First-principles data

[r2SCAN meta-GGA] Mg4GeSiO8 (P3m1, No. 156): hole mass (harmonic mean over directions) = 3.845 m_e
[vdW-DF] NbPb2LaO6 (Amm2, No. 38): mean electron effective mass = 0.57 electron masses
[GFN1-xTB (tight binding)] R8 Ge (R-3): density of states within about 0.2 eV of the Fermi level = 0.094 states/eV per atom, shear modulus (Hill average) = 34.33 GPa, Young's modulus (Hill average) = 86.44 GPa, energy relative to the P43212 structure = -3.91 meV/atom, Poisson's ratio (Hill average) = 0.259, Vickers hardness (empirical estimate) = 5.183 GPa [expt.: Ge (Fd-3m): Poisson's ratio = 0.28, microindentation hardness = 800 kgf/mm², or 7.85 GPa (single crystal); Ge (cubic, Fd-3m): shear modulus = 53.82 GPa (298 K); Ge (diamond, Fd-3m): Young's modulus = 137.1 GPa (single crystal, in the (111) plane)]
[PBE0@PBE] AlGa2PAs2 (P3m1, No. 156), -1.2% uniaxial strain along [0001]: computed smallest direct gap = 2.208 eV
[DFT-LDA] LiCa2BiTi4O12 (I4/mmm), at 4 GPa: computed band gap = 1.98 eV
[DFT-LDA] copper cobalt tin selenide (C2, No. 5): net magnetic moment = 0.00 μB per atom
[DFT (PBEsol)] Ge2HfZrO6 (P4/mmm), at 10 GPa: volume = 12.8 Å³ per atom
[DFT (PBEsol)] ordered Ga0.5Al0.5Sb (P-4m2, No. 115): volume = 29.0 Å³ per atom
[DFT (PBE)] titanium monosilicide (Cmmm, No. 65), +0.5% biaxial strain in the (010) plane: lowest optical phonon at the zone centre (negative if imaginary) = 121.1 cm⁻¹
[DFT (PBEsol)] α-GeTe (R3m), +0.75% biaxial strain in the (0001) plane: volume = 26.4 Å³ per atom [expt.: unstrained GeTe (Fm-3m): volume = 27.27 Å³/atom (diffraction)]
[GLLB-SC] ordered Hf0.75Ti0.25S2 (P2/m, No. 10): hole mass (harmonic mean over directions) = 0.660 m_e
[PBE+D3(BJ)] BiSbSTe2 (R3m, No. 160): volume = 29.4 Å³ per atom
[PET-OMAD-S+D3(BJ) (machine-learned potential)] MgZn4S5 (R3m), +2% biaxial strain in the (0001) plane: energy relative to the unstrained cell = 6.812 meV/atom, mean in-plane stress, positive in tension = 2.772 GPa
[PBE+D3(BJ)] Hf2S2SeTe (P3m1, No. 156): lattice constant a = 3.678 Å, lattice constant c = 12.21 Å, density = 7.289 g/cm³, mean distance to the nearest neighbour = 2.633 Å
[DFT (PBE)] zinc-blende tantalum mononitride (F-43m, No. 216): density of states at the Fermi level = 0.705 states/eV per atom, mean Fermi velocity = 3.619 10⁵ m/s
[DFT (PBEsol)] Sn3Au7Ag2 (P3m1, No. 156): density of states within about 0.4 eV of the Fermi level = 0.246 states/eV per atom